Simulation summary

Measurements on GaAlO3 (alloy, R-3c) find a band gap of 6.45 eV (film, XPS energy-loss onset). At the DFT-PBEsol level, the monoclinic GaAlO3 (001) surface (film thickness 16.7 Å) shows a calculated VBM–CBM gap of 1.91 eV.
According to DFT-PBEsol, a S_N center (next to 1 Al, 2 In and 3 Sc) in monoclinic scandium indium aluminum nitride (Sc2InAl2N5) (space group C2/m) (1-in-15 replacement) has a length of lattice vector a of 10.27 Å, a cell length b of 3.129 Å, a c lattice constant of 7.725 Å, a ⟨d_NN⟩ (dopant site, 6-fold coordination) of 2.420 Å and a volume change per atom of 4.102 %.